Simulation summary

Q: What does DFT (PBEsol) give for AgBrINa (space group R3m, rhombohedral)?
A: The ρ_calc is 5.160 g/cm3, the mean NN distance is 2.923 Å, the lattice parameter a is 4.295 Å, the lattice constant c is 20.41 Å and the mean distance between the iodine site and the 6 closest atoms is 3.074 Å.

Task: estimate the DFT (PBEsol) result for Ge4PbSi3 (space group P-4m2, tetragonal).
Answer: ρ_calc 5.130 g/cm3, mean NN distance 2.455 Å, lattice parameter a 4.036 Å, lattice constant c 11.56 Å and mean distance between the lead site and the 4 closest atoms 2.651 Å

Q: What does PBE+D3(BJ) give for ReWS4 (space group P-3m1)?
A: The ρ_calc is 8.025 g/cm3, the mean NN distance is 2.399 Å, the lattice parameter a is 3.156 Å, the lattice constant c is 23.91 Å and the mean distance between the rhenium site and the 6 closest atoms is 2.395 Å.

Q: What does DFT (PBE) give for NaSSbTe (space group Pmm2, orthorhombic)?
A: The ρ_calc is 4.630 g/cm3, the mean NN distance is 2.822 Å, the lattice parameter a is 4.296 Å, the lattice constant b is 5.739 Å, the lattice constant c is 13.29 Å and the average first-shell bond length around the Sb site is 2.968 Å.

Q: What does DFT (PBE) give for CoGe2Si2Ta (space group R3m, rhombohedral)?
A: The ρ_calc is 7.739 g/cm3, the mean NN distance is 2.390 Å, the lattice parameter a is 3.722 Å, the lattice constant c is 23.68 Å and the mean distance between the tantalum site and the 8 closest atoms is 2.740 Å.

Task: estimate the DFT (PBE) result for CdMgSe2 (space group P3m1, trigonal).
Answer: ρ_calc 4.314 g/cm3, mean NN distance 2.622 Å, lattice parameter a 4.321 Å, lattice constant c 7.013 Å and mean distance between the magnesium site and the 4 closest atoms 2.610 Å

Task: estimate the DFT (PBEsol) result for C2CrTa (space group R-3m, rhombohedral) (spins alternating (10-11) planes).
Answer: ρ_calc 10.94 g/cm3 and mean NN distance 2.115 Å

Task: estimate the DFT (r2SCAN) result for CuH2N (space group I-4) (at 2 GPa).
Answer: ρ_calc 3.401 g/cm3, mean NN distance 1.261 Å and average first-shell bond length around the Cu site 2.550 Å

Task: estimate the DFT (PBE) result for BrCdPZn (space group Cm, monoclinic).
Answer: ρ_calc 4.763 g/cm3, mean NN distance 2.593 Å, lattice parameter a 6.899 Å, lattice constant b 3.989 Å, lattice constant c 7.735 Å and angle between the a and c axes of the conventional cell 109.0 degrees

Q: What does DFT (r2SCAN) give for copper aluminate spinel?
A: The ρ_calc is 4.585 g/cm3, the mean NN distance is 1.914 Å, the lattice parameter a is 8.072 Å and the mean distance between the copper site and the 4 closest atoms is 1.951 Å.
In experiments on it, the density is 4.55 g/cm³ (spinel, X-ray density) and a = 8.078 Å (spinel).

Q: What does DFT (PBE) give for rock-salt strontium telluride (space group Fm-3m, cubic)?
A: The ρ_calc is 4.704 g/cm3, the mean NN distance is 3.362 Å, the lattice parameter a is 6.723 Å and the mean distance between the tellurium site and the 6 closest atoms is 3.362 Å.
Experimentally, it has a density of 4.83 g/cm³ (rock-salt) and a = 6.659 Å (powder, X-ray diffraction).

Q: What does DFT (PBE) give for Be5Pd (space group F-43m) (+1% biaxial strain in the (110) plane)?
A: The ρ_calc is 4.607 g/cm3, the mean NN distance is 2.240 Å, the minimum first-shell distance around Be is 2.108 Å, the longest Be bond length in the first coordination shell is 2.619 Å and the ε⊥ (normal to the (110) plane) is -0.371 %.
As measured, unstrained Be5Pd (phase not stated) has a density of 4.67 g/cm³ (X-ray density).

Q: What does PBE+D3(BJ) give for PtS4Zr (space group P2/m, monoclinic)?
A: The ρ_calc is 5.829 g/cm3, the mean NN distance is 2.449 Å, the lattice parameter a is 5.625 Å, the lattice constant b is 3.608 Å, the lattice constant c is 5.825 Å and the angle between the a and c axes of the conventional cell is 92.92 degrees.

Task: estimate the DFT (PBEsol) result for BaO6PbZr2 (space group P4/mmm, tetragonal).
Answer: ρ_calc 7.148 g/cm3, mean NN distance 2.256 Å, lattice parameter a 5.892 Å, lattice constant c 4.169 Å and mean distance between the barium site and the 12 closest atoms 2.945 Å

Task: estimate the DFT (PBE) result for BaLi2Se4Sn (space group I-42m, tetragonal).
Answer: ρ_calc 4.362 g/cm3, mean NN distance 2.685 Å, lattice parameter a 7.163 Å, lattice constant c 8.693 Å and mean distance between the lithium site and the 2 closest atoms 2.659 Å
Measurements on it find a = 7.12, c = 8.45 Å (tetragonal).

Q: What does DFT (r2SCAN) give for CdZnSi2O6 (space group R3)?
A: The ρ_calc is 5.587 g/cm3, the mean NN distance is 1.837 Å, the lattice parameter a is 4.831 Å, the lattice constant c is 14.56 Å and the mean distance between the silicon site and the 6 closest atoms is 1.801 Å.

Q: What does DFT (PBEsol) give for YGaTl (space group P-62m)?
A: The ρ_calc is 8.790 g/cm3, the mean NN distance is 2.847 Å, the lattice parameter a is 7.499 Å, the lattice constant c is 4.224 Å and the mean distance between the thallium site and the 4 closest atoms is 2.846 Å.

Task: estimate the PBE+D3(BJ) result for germanium diselenide (space group P-3m1, trigonal).
Answer: ρ_calc 5.736 g/cm3, mean NN distance 2.574 Å, lattice parameter a 3.603 Å, lattice constant c 5.938 Å and mean distance between the germanium site and the 6 closest atoms 2.574 Å
In experiments on GeSe2 (amorphous), the density is 4.16 g/cm³ (293 K).

Q: What does DFT (PBE) give for rock-salt indium nitride (space group Fm-3m, cubic) (+1.5% biaxial strain in the (001) plane)?
A: The ρ_calc is 8.062 g/cm3, the mean NN distance is 2.324 Å, the minimum first-shell distance around N is 2.324 Å, the longest N bond length in the first coordination shell is 2.389 Å and the ε⊥ (normal to the (001) plane) is -1.291 %.
Experiment gives unstrained InN (wurtzite, P63mc) a density of 6.88 g/cm³ (300 K).

Q: What does DFT (PBEsol) give for As3GaIn2 (space group Imm2, orthorhombic)?
A: The ρ_calc is 5.528 g/cm3, the mean NN distance is 2.514 Å, the lattice parameter a is 4.195 Å, the lattice constant b is 12.60 Å, the lattice constant c is 5.956 Å and the mean distance between the arsenic site and the 4 closest atoms is 2.576 Å.

Task: estimate the DFT (PBE) result for bismuth antimonate (space group Cmmm, orthorhombic).
Answer: ρ_calc 7.406 g/cm3, mean NN distance 2.073 Å, lattice parameter a 7.195 Å, lattice constant b 7.434 Å, lattice constant c 3.310 Å and mean distance between the antimony site and the 6 closest atoms 2.057 Å

Task: estimate the DFT (PBEsol) result for LiLaSnP2 (space group Pmmm).
Answer: ρ_calc 5.304 g/cm3, mean NN distance 2.660 Å, lattice parameter a 4.032 Å, lattice constant b 4.062 Å, lattice constant c 6.241 Å and mean distance between the tin site and the 8 closest atoms 2.849 Å

Task: estimate the DFT (PBE) result for Ca2CdCuS4 (space group P4/mmm).
Answer: ρ_calc 3.804 g/cm3, mean NN distance 2.755 Å, lattice parameter a 5.517 Å, lattice constant c 5.511 Å and mean distance between the copper site and the 6 closest atoms 2.758 Å

Q: What does DFT (r2SCAN) give for cubic SrSnO3 (space group Pm-3m)?
A: The ρ_calc is 6.278 g/cm3, the mean NN distance is 2.202 Å, the lattice parameter a is 4.067 Å and the mean distance between the tin site and the 6 closest atoms is 2.033 Å.
Experimentally, SrSnO3 (orthorhombic, Pnma) has a density of 6.56 g/cm³ (powder, X-ray density).

Q: What does DFT (PBEsol) give for GaRu6Sn (space group P-6m2, hexagonal)?
A: The ρ_calc is 11.58 g/cm3, the mean NN distance is 2.681 Å, the lattice parameter a is 5.493 Å, the lattice constant c is 4.362 Å and the mean distance between the ruthenium site and the 12 closest atoms is 2.722 Å.

Task: estimate the PBE+D3(BJ) result for Cu2SbI (space group P3m1).
Answer: ρ_calc 6.082 g/cm3, mean NN distance 2.543 Å, lattice parameter a 4.319 Å, lattice constant c 19.05 Å and average first-shell bond length around the I site 3.108 Å

Q: What does DFT (PBE) give for Pb2SSe (space group R-3m, rhombohedral)?
A: The ρ_calc is 7.674 g/cm3, the mean NN distance is 3.033 Å, the lattice parameter a is 4.316 Å, the lattice constant c is 21.15 Å and the mean distance between the lead site and the 6 closest atoms is 3.052 Å.

Q: What does DFT (PBEsol) give for NbNiSi (space group F-43m)?
A: The ρ_calc is 6.752 g/cm3, the mean NN distance is 2.430 Å, the lattice parameter a is 5.612 Å and the mean distance between the niobium site and the 4 closest atoms is 2.430 Å.

Task: estimate the DFT (PBE) result for C6Si5Ti (space group P3m1, trigonal).
Answer: ρ_calc 3.292 g/cm3, mean NN distance 1.907 Å, lattice parameter a 3.132 Å, lattice constant c 15.46 Å and mean distance between the titanium site and the 4 closest atoms 2.004 Å

Task: estimate the DFT (PBE) result for PtRu2Ni (space group P-6m2).
Answer: ρ_calc 13.86 g/cm3, mean NN distance 2.595 Å, lattice parameter a 2.719 Å, lattice constant c 8.529 Å and mean distance between the platinum site and the 12 closest atoms 2.732 Å

Task: estimate the DFT (PBE) result for GaIn2N3 (space group P3m1, trigonal).
Answer: ρ_calc 6.446 g/cm3, mean NN distance 2.071 Å, lattice parameter a 3.455 Å, lattice constant c 8.507 Å and mean distance between the nitrogen site and the 4 closest atoms 2.121 Å

Q: What does DFT (PBE) give for FeNi2 (space group Cmmm)?
A: The ρ_calc is 8.576 g/cm3, the mean NN distance is 2.500 Å, the lattice parameter a is 3.535 Å, the lattice constant b is 10.67 Å and the lattice constant c is 3.558 Å.
Experimentally, FeNi2 (awaruite, Pm-3m) has a density of 8.1 g/cm³ (natural mineral, specific gravity, minor Co, S and SiO2).